First-principles data

hexagonal TiSiO₄ in P-6m2, neutral vacant O site (next to 2 Si), 36-atom supercell | DFT-HSE06 | calculated max. energy gap near E_F: 4.731 eV | calculated highest occupied to lowest unoccupied eigenvalue gap: 4.731 eV
CdTe, (110) surface plane, 4.6 Å thin film | revPBE | electron affinity (EA): 2.96 eV; vs measured: CdTe (cubic, F-43m): electron affinity 4.28 eV
zinc-blende Si₀.₅Ge₀.₅, (110) surface plane, film thickness: 7.9 Å, termination: H | revTPSS | electron affinity (EA): 3.44 eV
Y₂O₃, (100) slab, ca. 11 Å thick | HSE06@PBE | electron affinity (EA): 1.39 eV
monoclinic MoW₂S₆ in Cm, atomically thin sheet, 2-layer | PBE+D3(BJ) (remark: doubtful) | ionization potential: 5.33 eV
beta-Si₃N₄, Si-site Bi, 1/12 substitution | HSE03 | calculated max. energy gap near E_F: 2.128 eV | calculated highest occupied to lowest unoccupied eigenvalue gap: 0.000 eV; vs measured: undoped Si3N4 (amorphous): band gap 5.0 eV (stoichiometric)
rock-salt AgBr | vdW-DF-cx | average volume per atom: 23.7 Å³/atom; vs measured: volume 24.07 Å³/atom (diffraction)
monoclinic NbWS₂Se₂ in Cm, atomically thin sheet, 4-layer | DFT-PBEsol | calculated bandgap: 0.00 eV
SrSi2 in P4132, (001) surface, 6.5 Å film | DFT-PBEsol | work function: 3.44 eV
trigonal CdHgSSe in P3m1 | HSE06+D3(BJ) | calculated smallest direct gap: 0.717 eV
monoclinic Cd₆S₅Se in Cm | Stillinger-Weber (force field) | average volume per atom: 25.3 Å³/atom
rhombohedral CuAgBr₂ in R3m, (11-20) surface plane, 8.1 Å thin film | DFT-PBEsol | calculated smallest direct gap: 0.988 eV
InGaN2 in P3m1, neutral N vacancy (site 2 of 6), 36-atom cell | DFT-PBEsol | calculated max. energy gap near E_F: 0.370 eV | calculated highest occupied to lowest unoccupied eigenvalue gap: 0.000 eV; vs measured: In0.5Ga0.5N (alloy, wurtzite, P63mc): band gap 1.75 eV (film, 295 K, optical absorption)
β-Ga₂O₃, (100) surface plane, 18.2 Å thin film | rSCAN | ionization potential: 7.49 eV
MnP in Pnma | DFT (LDA) | density of states within about 0.2 eV of the Fermi energy: 0.538 states/eV per atom | spin polarization ratio near the Fermi energy: -43.46 % | largest on-site spin moment: 1.511 μ_B; vs measured: ordered moment 1.3 μB (for Mn)
cubic ordered PbTe₀.₂₅S₀.₇₅ in Pm-3m | DFT-PBE (remark: doubtful: the cell and its end members may not have kept one structure) | mixing energy relative to PbS and PbTe in the Fm-3m structure: 71.23 meV/atom
rhombohedral InGaPAs in R3m, (11-20) surface plane, 8.3 Å thin film | DFT-PBE | electron affinity (EA): 3.92 eV
Ge3Si7 in Cm | HSE06@PBE | calculated max. energy gap near E_F: 1.180 eV | calculated highest occupied to lowest unoccupied eigenvalue gap: 1.180 eV; vs measured: Si0.7Ge0.3 (alloy, amorphous): optical gap 1.5 eV (film, hydrogenated (a-SiGe:H), Tauc plot)
AlAs, (110) surface plane, 18.1 Å thin film | DFT-r2SCAN (remark: doubtful: it includes the strain energy of another functional's geometry) | E_surf: 0.87 J m⁻²
orthorhombic Hg₂ZnTe₃ in Imm2, (010) surface plane, 6.9 Å thin film | DFT-HSE06 | calculated smallest direct gap: 1.710 eV
rhombohedral NaInF₄ in R-3m, In-site Cd, 1/4 substitution | DFT-PBEsol | substitution energy: 3.93 eV
hexagonal TiSe in P6₃/mmc | DFT-PBEsol | unit cell dimension a: 3.357 angstrom | cell length c: 6.756 angstrom | D_calc: 6.390 g/cc | average nearest-neighbor distance: 2.571 angstrom | shortest interatomic contact: 2.571 angstrom; vs measured: a = 3.56, c = 6.22 Å (NiAs type (B8))
rhombohedral InAl₄P₃As₂ in R3m, (11-20) surface plane, 8.0 Å thin film | DFT-PBE | average nearest-neighbor distance: 2.394 angstrom | vertical distance between the film's topmost and bottommost nuclei: 6.873 angstrom | shortest interatomic contact: 2.335 angstrom
hexagonal Sr₂PtAgAs₂ in P-6m2, (11-20) surface plane, 4.3 Å thin film | DFT-PBEsol | density of states within about 0.2 eV of the Fermi energy: 0.334 states/eV per atom